Simulation summary

At the DFT-PBE level, CuInSSe (11-20) in R3m, No. 160 (slab thickness = 8.0 Å) shows a computed band gap of 0.37 eV. In experiments on bulk CuInSSe (alloy, I-42d), the band gap is 1.2 eV.

At the PBE+U level, Zn2Ni2TiSiO8 in Imm2, No. 44 shows a computed band gap of 3.27 eV.

According to PBE0@PBE, InAl2As3 in I-4m2, No. 119 has a computed band gap of 2.58 eV.

At the hybrid DFT (HSE06) level, the (110) surface of LuNiP in F-43m (4.1 Å film) (remark: doubtful: the step to a band edge, which was taken from another method's bands, may not hold here) shows a computed band gap of 0.49 eV.

At the DFT-PBE level, PdPb2Sn2 (100) in P2/c, No. 13 (slab thickness = 6.0 Å) shows a computed band gap of 0.00 eV.

At the DFT-PBE level, a (001) slab of hafnium titanate (HfTiO4) in P2/c, No. 13 (slab thickness = 7.6 Å) shows a computed band gap of 2.29 eV. Experiment gives HfTiO4 (orthorhombic, Pbcn) an optical gap of 3.42 eV (film, as deposited, indirect allowed transition, XPS Hf:Ti 0.48:0.52, optical absorption).

According to PBE+D3, alpha-cadmium sulfate (100) (slab thickness = 13.0 Å) has a computed band gap of 3.03 eV.

According to HSEsol, a sheet of Bi2As2Se3Te3 has a computed band gap of 1.38 eV.

According to HSE06@PBE, CuAu-ordered InGaP2 in P-4m2 has a computed band gap of 1.75 eV. In experiments on Ga0.5In0.5P (alloy, F-43m), the band gap is 1.92 eV (298 K, totally disordered alloy, near 1:1 Ga:In).

According to PBE+D3(BJ), Hf3ZrS4Se4 in P3m1 has a computed band gap of 0.48 eV.

At the PW91 level, C40 niobium disilicide (0001) (slab thickness = 6.6 Å) shows a computed band gap of 0.00 eV. When bulk NbSi2 (P6222) is measured, the band gap is 0 eV (a metal, no gap).

At the DFT (r2SCAN) level, the (100) surface of HfTiN in Cmmm (10.4 Å film) shows a computed band gap of 0.00 eV.

According to hybrid DFT (HSE06), Li3LaPSb in P3m1, No. 156 has a computed band gap of 0.76 eV.

At the AM05 level, GeSc2SeS3 in Imm2, No. 44 shows a computed band gap of 0.23 eV.

According to DFT-PBE, the (11-20) surface of Al3P2As in P3m1 (3.9 Å film) has a computed band gap of 2.12 eV.

At the DFT-PBEsol level, CoAg2Cu (010) in C2/m, No. 12 (slab thickness = 6.7 Å) shows a computed band gap of 0.00 eV.

According to DFT-PBE, the (001) surface of rock-salt PbS in Fm-3m (14.6 Å film) has a computed band gap of 0.69 eV. When bulk PbS (cubic, Fm-3m) is measured, the band gap is 0.41 eV (298 K).

According to PBE+D3(BJ), Al6P3Sb2As in C2, No. 5 has a computed band gap of 0.82 eV.

According to DFT-PBE, chalcopyrite copper aluminum disulfide has a computed band gap of 1.67 eV. When CuAlS2 (I-42d) is measured, the band gap is 3.5 eV (chalcopyrite, direct).

According to HSE06@PBE, HAlO2 in Pa-3, No. 205 has a computed band gap of 7.29 eV.

At the HSE06@PBE level, the (11-20) surface of Al2PAs in R3m (6.0 Å film) shows a computed band gap of 1.01 eV.

According to HSE06@PBE, CdMgS2 (11-20) in P3m1, No. 156 (slab thickness = 4.1 Å) has a computed band gap of 3.91 eV.

According to DFT (LDA), the (010) surface of Al6As4SbP in Cm (12.3 Å film) has a computed band gap of 0.86 eV.

According to rev-vdW-DF2, WMoSeS3 in P3m1, No. 156 has a computed band gap of 0.72 eV.